Simulation summary

crystal	space group	case	functional	result	experimental value
Mg3HgTe4	P-43m	(110) surface, against: ZnTe	r2SCAN+rVV10	IE (semilocal DFT) 5.88 eV; semilocal EA 4.32 eV	-
Tm3N2	No. 164	(10-13) face	r2SCAN+rVV10	workfunction 2.79 eV	-
RhIrO4	No. 65	(130) face	r2SCAN	workfunction 5.98 eV	-
HgGa4As4S	No. 160	-	the study of doping limits (r2SCAN, against HSE06's band edges)	n-type doping limit below the conduction band minimum -0.08 eV; EF − EV at the p-type doping limit 0.63 eV; higher of the two doping limits, each measured into the gap from its band edge 0.63 eV	-
MgGeTeO6	P-31c	(0001) surface	r2SCAN	ionization potential 7.00 eV	-
berlinite-type GaPO4	-	-	HSE06	calculated bandgap 6.73 eV	band gap = 7.1 eV
Ti5Te	No. 12	-	PBEsol	magnetization M 0.00 Bohr magnetons per atom	-
CaBiVO5	No. 61	-	HSE06	calculated Eg^dir 4.67 eV	-